DFT results

Compound & Space group & System & Theory & Remark & Result & measured \\
\hline
cubic Ba2HfPdO6 & Fm-3m & - & rSCAN & - & theoretical smallest direct gap 1.436 eV & - \\
rhombohedral SnCd4Se2Te3 & R3m & - & HISS & - & density of states within about 0.2 eV of the Fermi level 0.115 states/eV per atom & - \\
NbV4W & F-43m & - & DFT (r2SCAN) & - & density of states within about 0.2 eV of the Fermi level 0.412 states/eV per atom & - \\
cubic V3Mo & Fm-3m & - & DFT (PBEsol) & - & bulk modulus 218 GPa & - \\
cubic Ti4N & Pm-3m & in the Zr4N lattice & PBEsol+DMFT & - & largest lasting moment of a d shell in the paramagnet 0.708 μB; largest instantaneous moment of a d shell 1.815 μB; mass enhancement of the quasiparticles 1.497 & - \\
monoclinic Ga3AlP2N2 & Pm & - & MACE-MPA-0 (machine-learned potential) & - & bulk modulus 81 GPa & - \\
Ca2HfZrSbP3 & Pm & +1% biaxial strain in the (001) plane, other dimensions held & DFT (PBEsol) & without LO-TO splitting & highest zone-center phonon 309 cm⁻¹ & - \\
tetragonal ZrSnTe4 & I-4 & in the TiSnTe4 lattice & HISS+SOC & - & theoretical smallest direct gap 1.276 eV & - \\
BaCa8As6 & R-3 & - & DFT (PBEsol) & - & formation energy -1.14 eV per atom & - \\
rhombohedral Ti3S & R-3c & - & SevenNet-0 (machine-learned potential) & doubtful: it relaxed to a cell whose proportions differ from the given one's by over 8% & elastic constant C44 27.97 GPa; Poisson's ratio (Hill average) 0.369; longitudinal speed of sound in a polycrystal 5.801 km/s; transverse speed of sound in a polycrystal 2.639 km/s; elastic Debye temperature 346.6 K & - \\
hexagonal SrMg5 & P6/mmm & - & PET-OMat-S (machine-learned potential) & without LO-TO splitting & highest zone-center phonon 284 cm⁻¹ & - \\
trigonal strontium arsenide & P-3m1 & - & PET-MAD-S 1.6 (machine-learned potential) & doubtful: it relaxed to a cell whose proportions differ from the given one's by over 8% & volume 33.7 Å³ per atom & - \\
Ga5AgS8 & F-43m & on the lattice of Sc5AgS8 & hybrid DFT (HSE06) & - & theoretical band gap 0.55 eV & - \\
Mn3CuN & P-4m2 & on the lattice of Mn3GaN & DFT (PBEsol) & - & mean distance to the nearest neighbour 2.011 Å; mean distance from the Cu site to its 12 nearest neighbours 2.644 Å & - \\
monoclinic Ni4MgSb & C2/m & - & hybrid DFT (HSE06) & - & theoretical band gap 0.00 eV & - \\
trigonal EuMn2P2 & P-3m1 & - & PET-OMat-S (machine-learned potential) & - & formation energy -0.78 eV per atom & - \\
1T-titanium disulfide & - & - & rVV10 & - & volume 19.5 Å³ per atom & volume 18.96 Å³/atom (diffraction) \\
BPO4 & F-43m & - & DFT (r2SCAN) & - & formation energy -2.34 eV per atom & - \\
monoclinic MgSc2HfN4 & P2/m & - & RPA@r2SCAN & - & formation energy -1.82 eV per atom & - \\
tetragonal potassium pentafluoroaluminate & P4/mmm & - & PET-MAD-S 1.6 (machine-learned potential) & - & formation energy -3.55 eV per atom & - \\
tetragonal CoNiCd2 & P4/mmm & - & DFT (PBEsol) & - & density of states within about 0.2 eV of the Fermi level 0.814 states/eV per atom; mean Fermi velocity 2.486 10⁵ m/s; shear modulus (Hill average) 54.84 GPa; Young's modulus (Hill average) 145.9 GPa; elastic constant C11 248.5 GPa; elastic constant C12 52.55 GPa & - \\
orthorhombic SrScInO4 & Cmc2_1 & - & DFT (r2SCAN) & - & highest zone-centre vibration of the computed cell 657.1 cm⁻¹; energy of mixing from SrSc2O4 and SrIn2O4 in the Cmcm structure 14.48 meV/atom & - \\
CoW & Pm-3m & - & HLE17 & not the ground state; doubtful & mean Fermi velocity 5.100 10⁵ m/s & - \\
tetragonal Zr2AgAl & P4/mmm & uniaxially strained by +1.5% along [110] & DFT (r2SCAN) & without LO-TO splitting & highest zone-center phonon 301 cm⁻¹ & - \\